DFT results

Ni2ZnGe (Fm-3m) by r²SCAN → E_f -0.21 eV per atom
MgBeSi2C3 (P63/mmc) by r2SCANh → E_f -0.15 eV per atom
NaNi4O5 (C2/m) by r²SCAN → E_f -1.23 eV per atom
MgCu2 (P63/mmc) by r²SCAN → E_f -0.13 eV per atom [experimental value: MgCu2 (Fd-3m): formation enthalpy -34.79 kJ/mol (powder, solution calorimetry in liquid aluminium)]
CuZnSe2 (R3m) by r²SCAN → E_f -0.50 eV per atom
Ir2Te3 (Pbcn) by r²SCAN → E_f -0.26 eV per atom
InSn2As2 (R-3m) by vdW-DF3-opt2 → E_f -0.11 eV per atom
Ca3SnSe2S2 (P4/mmm) by r2SCAN+rVV10 → E_f -1.90 eV per atom